Computed values

orthorhombic MnFeNi$_6$ [Cmmm], (001)-plane biaxial strain: +3%, cell clamped out of plane by MACE-MPA-0 (machine-learned potential) => energy relative to the unstrained structure 25.50 meV/atom, average in-plane normal stress (+ tensile, − compressive) 11.06 GPa
trigonal ordered In$_{0.75}$Ga$_{0.25}$Se [P3m1], ε_[11$\bar{2}$0] = -1%, uniaxial by PBE+D3(BJ) => directionally averaged hole effective mass (harmonic mean) 0.146 m0, energy relative to the unstrained structure 0.639 meV/atom, uniaxial stress (tension positive) -0.627 GPa
w-boron nitride by HSE06@PBE => calculated bandgap energy 6.60 eV [lab value: BN (phase not stated): band gap = 6.4 eV (300 K, indirect)]
InSe, sheet, -1.2% uniaxial strain in its plane, at right angles to a shortest lattice vector by DFT (PBE) => calculated smallest valence-to-conduction band gap at the same k-point 1.593 eV
tetragonal ordered Ca$_{0.5}$Ba$_{0.5}$SnO$_3$ [P4/mmm] by DFT (PBE) => conduction-band effective mass 0.17 m0
rhombohedral chromium tribromide by HSE06 hybrid DFT => calculated bandgap energy 2.84 eV [lab value: optical gap = 1.48 eV (1.6 K, photoluminescence)]
trigonal VGe$_2$Sb [P3m1], under 2 GPa pressure by rev-vdW-DF2 => V/N 22.0 Å³/atom
trigonal ZrAlN$_2$ [P$\bar{3}$m1] by PET-OMat-S (machine-learned potential) => arithmetic mean of the Voigt and Reuss shear moduli 146.0 GPa, Young's modulus (Voigt–Reuss–Hill average) 359.3 GPa, C11 451.3 GPa, C12 98.21 GPa, C13 63.79 GPa, C33 665.5 GPa
monoclinic ordered ZnSe$_{0.5}$Te$_{0.5}$ [Pm], Pm atomic arrangement with 56% mixed pairs by DFT-LDA => calculated bandgap energy 0.84 eV [lab value: ZnSe0.5Te0.5 (alloy, F-43m): band gap = 2.12 eV]
Ga2AsSb [Pmc21], -1% uniaxial strain along [100] by SevenNet-0+D3(BJ) (machine-learned potential) => energy relative to the unstrained structure 0.420 meV/atom, uniaxial stress (tension positive) -0.528 GPa
MgTi4O8 [R-3m], +0.5% biaxial strain in the (0001) plane by DFT-LDA => density of states within about 0.4 eV of the Fermi energy 0.335 states/eV per atom, energy relative to the unstrained structure 0.538 meV/atom, average in-plane normal stress (+ tensile, − compressive) 1.723 GPa
hexagonal ScInO$_3$ [P6$_3$/mmc] by r2SCAN meta-GGA => calculated smallest valence-to-conduction band gap at the same k-point 2.956 eV
rhombohedral ordered ScGa$_{0.5}$Al$_{0.5}$O$_3$ [R3] by r2SCAN+rVV10 (remark: doubtful) => directionally averaged hole effective mass (harmonic mean) 1.103 m0
orthorhombic NiSi (nickel monosilicide) [Pmmn], (010)-plane biaxial strain: +2.4% by SevenNet-0 (machine-learned potential) (remark: doubtful: it relaxed to a cell whose proportions differ from the given one's by over 8%) => lowest optical phonon frequency at Γ (imaginary shown as negative) 146.0 cm-1
NbWSe$_4$, atomically thin sheet by DFT (PBE) => work function 5.38 eV
orthorhombic Pb$_4$SnSeTe$_4$ [Imm2], ε_[001] = +2.4%, uniaxial by DFT (PBE) => maximum first-shell bond length around tin 3.266 Å, mean transverse strain ε$_{trans}$ -0.489 %
calcite-type GaBO3 [R-3c] by PET-OMat-S (machine-learned potential) => V/N 8.9 Å³/atom [lab value: volume = 8.53 Å³/atom (100 K, diffraction)]
orthorhombic Hf$_2$CoPt$_3$Si$_4$ [C222] by DFT (PBEsol) => density of states within about 0.2 eV of the Fermi energy 0.534 states/eV per atom, spin polarisation near the Fermi level 11.81 %, maximum spin magnetic moment on a single atom 0.656 μB
tetragonal TlBiOSe [P4/mmm] by SevenNet-l3i5 (machine-learned potential) => bulk modulus B$_0$ 71 GPa
monoclinic In$_7$P$_6$As [Cm] by r2SCAN+D3(BJ)-ATM => E$_{form}$ -0.37 eV atom⁻¹
cubic Na$_3$YBr$_6$ (sodium yttrium bromide) [Fm$\bar{3}$m], under 6 GPa pressure by r2SCAN meta-GGA => unit-cell edge length a 10.45 Å, density ρ 3.713 g/cm3, mean nearest-neighbour distance 2.804 Å, d$_{min}$(Y–first shell) 2.651 Å, maximum first-shell bond length around yttrium 2.651 Å, ΔV/V -17.33 %
W4S7Te [Cm], -1.6% uniaxial strain along [100] by GFN1-xTB (tight binding) => directionally averaged hole effective mass (harmonic mean) 0.704 m0, energy relative to the unstrained structure 2.710 meV/atom, uniaxial stress (tension positive) -3.162 GPa
zinc-blende GaP [F-43m], +3% shear strain between [110] and [001] by PBEsol+D3(BJ) (remark: doubtful) => conduction-band effective mass 0.33 m0 [lab value: GaP (F-43m): electron mass = 0.25 m_e (n-type, cyclotron mass, B along [100], pulsed-field cyclotron resonance)]
monoclinic ordered YGa$_{0.5}$Al$_{1.5}$N$_3$ [Cm] by DFT (PBE) => conduction-band effective mass 0.26 m0
rhombohedral LaIn$_3$B$_4$O$_{12}$ [R32] by r2SCAN meta-GGA (remark: doubtful: it includes the strain energy of another functional's geometry) => E$_{form}$ -2.56 eV atom⁻¹
hexagonal Mn$_3$CrGeO$_7$ [P6$_3$] by PBE+U => V/N 11.9 Å³/atom
hexagonal ordered AlTe$_{0.5}$Se$_{0.5}$ [P$\bar{6}$m2] by HSE06 hybrid DFT => calculated bandgap energy 1.52 eV
monoclinic Co$_3$Cu$_2$ [C2/m], (100)-plane biaxial strain: -0.8% by DFT (PBEsol) => unit-cell edge length a 7.834 Å, cell length b 3.469 Å, lattice parameter c 5.516 Å, density ρ 9.351 g/cm3, mean nearest-neighbour distance 2.435 Å, d$_{min}$(Co–first shell) 2.419 Å
rhombohedral ordered Hg$_{0.5}$Mg$_{0.5}$Se$_{0.5}$Te$_{0.5}$ [R3m] by PET-MAD-S 1.6+D3(BJ) (machine-learned potential) (remark: without LO-TO splitting) => top zone-centre optical mode 255 cm-1
LaLuY2O6 [P3m1], -1.5% biaxial strain in the (0001) plane by PW91 => calculated bandgap energy 3.79 eV
tetragonal WCrO$_6$ [P4/mmm] by DFT (PBEsol) => density ρ 5.412 g/cm3, mean nearest-neighbour distance 1.832 Å, unit-cell edge length a 3.719 Å, lattice parameter c 7.360 Å, mean distance d$_{avg}$ of the 6 nearest atoms from the Cr site 1.835 Å
tetragonal Ba$_2$CaWSe$_6$ [I4/m] by DFT (PBE) (remark: doubtful: it includes the strain energy of another functional's geometry) => E$_{form}$ -1.18 eV atom⁻¹